Calculated properties

Task: estimate the LDA result for a zinc atom occupying an aluminum lattice site (ZnAl) in lanthanum aluminum oxide (LaAlO₃) (Imma) (Zn doping level: 12.5%).
Answer: calculated widest DOS gap near the Fermi level E_F 3.407 eV and calculated HOMO-LUMO gap 0.000 eV
Experiment gives undoped LaAlO3 (amorphous) a band gap of 5.6 eV.

Task: estimate the r2SCAN+rVV10 result for a (110)-oriented surface of ZrTiGe₂Si₂ (F222) (6.5 Å thick film).
Answer: N(E) within ~0.2 eV of E_F 0.455 states/eV per atom

Q: What does r²SCAN give for a chlorine atom occupying a sulfur lattice site (ClS) in Mg₃SSeTe (Imm2) (sublattice concentration 1/5)?
A: The unit-cell edge length a is 4.303 Å, the b is 4.311 Å, the lattice constant c is 17.86 Å, the average nearest-neighbor distance at the 4-coordinate dopant site is 2.690 Å and the volumetric strain based on volume per atom is 1.714 %.

Task: estimate the r2SCAN+D3(BJ) result for a chlorine atom occupying a sulfur lattice site (ClS) (site 3 of 4) in tantalum molybdenum sulfide (TaMo₃S₈) (P-6m2) (sublattice concentration 1/24).
Answer: unit-cell edge length a 3.215 Å, lattice constant c 24.41 Å, average nearest-neighbor distance at the 3-coordinate dopant site 2.500 Å and volumetric strain based on volume per atom -0.225 %

Task: estimate the LDA result for a (10-10)-oriented surface of titanium aluminum carbide (TiAlC₂) (R-3m) (5.3 Å thick film).
Answer: E_vac − E_F 4.04 eV

Task: estimate the SevenNet-l3i5 (machine-learned potential) result for BiSbP2O8 (Pm).
Answer: formation energy from the elements -1.91 eV/atom

Task: estimate the r²SCAN result for a zinc atom occupying an indium lattice site (ZnIn) (site 2 of 4) in indium gallium aluminum nitride (In₄Ga₃AlN₈) (P3m1) (sublattice concentration 1/12).
Answer: unit-cell edge length a 3.331 Å, lattice constant c 21.95 Å, average nearest-neighbor distance at the 4-coordinate dopant site 2.017 Å and volumetric strain based on volume per atom -1.336 %

Task: estimate the PBEsol result for a (110)-oriented surface of intermetallic NbRh (P4/mmm) (6.0 Å thick film).
Answer: E_vac − E_F 4.52 eV

Task: estimate the HSE06 result for hafnium titanium oxide (HfTi₃O₈) (Cm).
Answer: calculated widest DOS gap near the Fermi level E_F 4.484 eV and calculated HOMO-LUMO gap 4.484 eV

Q: What does PBE+D3(BJ) give for Sn substituting for Bi in Bi2Pd (I4/mmm) (under -1.2% of biaxial strain in the (001) plane, 1 in 18)?
A: The unit-cell edge length a is 3.334 Å, the lattice constant c is 12.79 Å, the average nearest-neighbor distance at the 13-coordinate dopant site is 3.319 Å and the volumetric strain based on volume per atom is -0.573 %.

Q: What does MACE-MPA-0 (machine-learned potential) give for a tantalum atom occupying a titanium lattice site (TaTi) (next to 6 Se) in Ti₂SSe₃ (P3m1) (sublattice concentration 1/8) (remark: doubtful: it includes the strain energy of another functional's geometry)?
A: The ΔE_sub is 0.40 eV.

Q: What does PBEsol give for a (0001)-oriented surface of Na3As-type Na₃P (17.5 Å thick film)?
A: The IP is 2.67 eV.

Q: What does r2SCAN+rVV10 give for a 2D form of Bi₄S₃Te₃ (Cm) (2-layer-thick film) (remark: doubtful)?
A: The conduction band minimum below the vacuum level is 4.31 eV.

Task: estimate the HSE06@PBE result for a 2D form of hafnium zirconium sulfide (Hf₂ZrS₆) (C2/m) (2-layer-thick film).
Answer: conduction band minimum below the vacuum level 4.87 eV

Task: estimate the LDA result for face-centered cubic Pt (remark: doubtful).
Answer: N(E) within ~0.4 eV of E_F 1.463 states/eV per atom

Task: estimate the r²SCAN result for a sodium atom occupying a zirconium lattice site (NaZr) in intermetallic HfZr (P-6m2) (sublattice concentration 1/18) (remark: doubtful: it includes the strain energy of another functional's geometry).
Answer: ΔE_sub 1.87 eV

Q: What does r²SCAN give for Ti substituting for W (site 1 of 7) in TaW7N8 (Pm) (1 in 14)?
A: The N(E) within ~0.4 eV of E_F is 0.419 states/eV per atom.

Task: estimate the HSEsol result for a 2D form of SnSSe (P3m1) (2-layer-thick film).
Answer: calculated VBM–CBM gap 1.46 eV
Experiment gives SnSSe (alloy, P-3m1) a band gap of 1.59 eV (nanostructure, diffuse reflectance).

Q: What does PBE give for the (001) surface of MnFeGe2 (P21) (9.4 Å film)?
A: The N(E) within ~0.2 eV of E_F is 0.652 states/eV per atom, the spin polarization near the Fermi level is -34.79 % and the largest local spin magnetic moment μ_spin is 2.430 μ_B.

Q: What does HSE06@PBE give for ZnCd₃S₃Se (Cm)?
A: The calculated VBM–CBM gap is 1.98 eV.

Task: estimate the PBEsol result for GaIn₂P₂As (Cm).
Answer: formation energy from the elements -0.24 eV/atom

Q: What does PBEsol+D3 give for a neutral missing silicon atom (VSi) in α-quartz SiO₂ (simulation box of 27 atoms)?
A: The total magnetic moment per cell is 4 μ_B and the largest local spin magnetic moment μ_spin is 0.614 μ_B.

Task: estimate the r2SCAN+rVV10 result for cubic antiperovskite Ca₃NBi.
Answer: bulk modulus 62 GPa

Task: estimate the rVV10 result for the (100) surface of CoB (Pnma) (12.7 Å film) (remark: doubtful).
Answer: N(E) within ~0.2 eV of E_F 0.509 states/eV per atom